First-principles data

Formula	Space group	Case	Theory	Remark	Ionization energy [eV]	expt.
MgHgS2	R3m	(11-20) surface, 4.1 Å film	HSE06@PBE	-	6.81	-
rhombohedral BiInSe<sub>2</sub>Te	R3m, no. 160	ultrathin sheet, 3L	PBE+D3(BJ)	doubtful	5.33	-
trigonal Cd<sub>2</sub>ZnS<sub>3</sub>(11-20) surface	P3m1, no. 156	d<sub>slab</sub> = 6.1 Å	PBEsol	-	5.97	-
orthorhombic HfZrO<sub>4</sub>(010) surface	Pmmn, no. 59	d<sub>slab</sub> = 3.6 Å	PBEsol	-	6.28	-
argutite (GeO<sub>2</sub>)	-	(001) facet, d<sub>slab</sub> = 4.3 Å	HSE06@PBE	-	8.25	-
GaAl2N3	P3m1	(11-20) surface, 6.2 Å film	HSE06@PBE	-	6.64	-
monoclinic Ga<sub>2</sub>Al<sub>3</sub>P<sub>2</sub>As<sub>3</sub>(010) surface	Cm, no. 8	d<sub>slab</sub> = 4.0 Å	PBE+D3	-	5.61	-
trigonal ZnSiN<sub>2</sub>(11-20) surface	P3m1, no. 156	d<sub>slab</sub> = 4.6 Å	HSE06@PBE	-	6.56	-
tetragonal Na<sub>2</sub>BrF(110) surface	P4/mmm, no. 123	d<sub>slab</sub> = 8.4 Å	rSCAN	-	6.94	-
monoclinic Ag<sub>2</sub>CO<sub>3</sub>(001) surface	P2<sub>1</sub>/m, no. 11	d<sub>slab</sub> = 9.8 Å	PBE	-	6.17	-
Mg2Sb2Se3S3	-	sheet	PBE	doubtful	5.93	-
InGaS2	Pmn21	(100) surface, 9.4 Å film	PBE	-	5.72	-
ThNa<sub>2</sub>F<sub>6</sub>	P-62m, hexagonal	(10-10) surface, 20.7 Å thick	r2SCAN	-	8.30	-
tetragonal KLaHf<sub>2</sub>O<sub>6</sub>(100) surface	I-42m, no. 121	d<sub>slab</sub> = 11.4 Å	PBEsol	-	5.95	-
trigonal MgZnSe<sub>2</sub>(11-20) surface	P3m1, no. 156	d<sub>slab</sub> = 6.2 Å	HSE06@PBE	-	6.64	-
orthorhombic SnSi<sub>2</sub>(010) surface	Imm2, no. 44	film thickness: 18.6 Å, termination: H	PBEsol	-	4.40	-
zinc-blende BeS(110) surface	-	d<sub>slab</sub> = 5.2 Å	HSE06@PBE	-	7.21	-
pyrite-type SnO<sub>2</sub>(001) surface	-	d<sub>slab</sub> = 7.7 Å	PBE+D3	-	7.41	SnO2 (P42/mnm): ionisation energy = 8.6 eV
monoclinic In<sub>2</sub>ScAlN<sub>4</sub>(010) surface	Cm, no. 8	d<sub>slab</sub> = 6.9 Å	HSEsol	-	5.58	-
rhombohedral GeSb<sub>2</sub>Te<sub>4</sub>	R3m, no. 160	ultrathin sheet, 1 ML	optB88-vdW	doubtful	5.43	-
rock-salt NaF(001) surface	-	d<sub>slab</sub> = 9.0 Å	PBE	-	6.78	-
trigonal AuGaTe<sub>2</sub>(11-20) surface	P3m1, no. 156	d<sub>slab</sub> = 8.8 Å	LDA	-	5.24	-
orthorhombic ScAlN<sub>2</sub>(010) surface	Pmmn, no. 59	d<sub>slab</sub> = 6.5 Å	HSE06	-	4.61	-
monoclinic Zr<sub>2</sub>SSe<sub>3</sub>	Cm, no. 8	ultrathin sheet, 2L	LDA	-	5.91	-
cubic KNaGeF<sub>6</sub>(110) surface	F-43m, no. 216	d<sub>slab</sub> = 5.9 Å	PBE	-	8.30	-
rhombohedral ScSbSTe<sub>2</sub>	R3m, no. 160	ultrathin sheet, 1 ML	LDA	doubtful	4.24	-
rock-salt PbS(001) surface	-	d<sub>slab</sub> = 11.7 Å	HSE06	-	4.59	PbS (Fm-3m): ionisation energy = 5 eV (photoemission threshold)
WS2	P63/mmc	sheet, 4 layers	HSE06@PBE	-	5.27	WS2 (R3m): ionisation energy = 5.74 eV (film, 1 layer)
rhombohedral Al<sub>5</sub>PAs<sub>4</sub>(11-20) surface	R3m, no. 160	d<sub>slab</sub> = 4.0 Å	rev-vdW-DF2	-	5.85	-
rhombohedral RbGdSe<sub>2</sub>(11-20) surface	R-3m, no. 166	d<sub>slab</sub> = 6.3 Å	PBEsol	-	4.01	-
orthorhombic In<sub>2</sub>AlN<sub>3</sub>(010) surface	Imm2, no. 44	d<sub>slab</sub> = 10.2 Å	PBEsol	-	5.16	-
Pb2ZrTiO6	Amm2	(010) surface, 4.0 Å film	PBE	-	4.92	-